Simulation summary

Task: estimate the HSE06 result for hexagonal RhAgO2 (P6_3/mmc, #194).
Answer: calculated bandgap energy 2.15 eV
As measured, RhAgO2 (R-3m) has a band gap of 1.7 eV (powder, diffuse reflectance).

Q: What does HSE06 give for cubic InIrTiMg (F-43m, #216)?
A: The calculated bandgap energy is 1.24 eV.

Task: estimate the HSE06 result for Y4CTeSe2 (P2/m).
Answer: calculated bandgap energy 0.00 eV

Q: What does HSE06 give for orthorhombic Sn2BaS4 (Pnma, #62)?
A: The calculated bandgap energy is 2.04 eV.

Q: What does HSE06 give for rhombohedral Ir3PaRb2O12 (R-3m, #166)?
A: The calculated bandgap energy is 0.73 eV.

Q: What does r²SCAN+rVV10 give for triclinic C8H20S2Si2 (P-1, #2)?
A: The calculated bandgap energy is 4.41 eV.

Q: What does HSE06 give for orthorhombic TiLaO3 (Pnma, #62)?
A: The calculated bandgap energy is 1.89 eV.
Experiment gives TiLaO3 (Pnma) a band gap of 0.2 eV (orthorhombic perovskite, Mott gap).

Q: What does r²SCAN give for monoclinic PdIrLa3 (C2/m, #12)?
A: The calculated bandgap energy is 0.00 eV.

Task: estimate the r²SCAN result for monoclinic ZrSiAs2 (Pm, #6).
Answer: calculated bandgap energy 0.00 eV

Task: estimate the HSE06 result for hexagonal LaHAt2 (P6_3/mmc, #194).
Answer: calculated bandgap energy 3.51 eV

Q: What does HSE06 give for Sn6GeF16 (C2/c)?
A: The calculated bandgap energy is 4.70 eV.

Q: What does HSE06 give for CsYSeS (P-3m1)?
A: The calculated bandgap energy is 2.56 eV.

Task: estimate the HSE06 result for double perovskite WMgSr2O6 (I4/m, #87).
Answer: calculated bandgap energy 4.48 eV
Measurements on WMgSr2O6 (I4/m) find a band gap of 3.6 eV (powder, diffuse reflectance).

Task: estimate the HSE06 result for tetragonal ZrInTe (P4/nmm, #129).
Answer: calculated bandgap energy 0.00 eV

Task: estimate the HSE06 result for monoclinic RhAc2CaO6 (P2_1/c, #14).
Answer: calculated bandgap energy 1.68 eV

Q: What does HSE06 give for orthorhombic Y2Te2Se (Ibam, #72)?
A: The calculated bandgap energy is 0.39 eV.

Task: estimate the HSE06 result for orthorhombic CdK2Br3Cl (Immm, #71).
Answer: calculated bandgap energy 3.82 eV

Task: estimate the HSE06 result for tetragonal Sc2Ac2Si2C (I4/mmm, #139).
Answer: calculated bandgap energy 0.00 eV

Task: estimate the HSE06 result for rhombohedral Cr2O3 (R-3c, #167).
Answer: calculated bandgap energy 4.52 eV
Measurements on it find a band gap of 3.3 eV (crystalline).

Task: estimate the r²SCAN+rVV10 result for monoclinic AsSBr (P2_1/c, #14).
Answer: calculated bandgap energy 2.14 eV
Measurements on AsSBr (phase not stated) find an optical gap of 2.67 eV (absorption edge).

Task: estimate the HSE06 result for monoclinic ScBa2Cl7 (P2_1/c, #14).
Answer: calculated bandgap energy 5.13 eV

Q: What does HSE06 give for rhombohedral Mg2SeBr2 (R-3m, #166)?
A: The calculated bandgap energy is 4.02 eV.

Task: estimate the r²SCAN+U+rVV10 result for monoclinic Mn5KBr12 (C2/m, #12).
Answer: calculated bandgap energy 0.00 eV

Q: What does HSE06 give for rhombohedral Rh3PtNa3O8 (R-3m, #166)?
A: The calculated bandgap energy is 3.15 eV.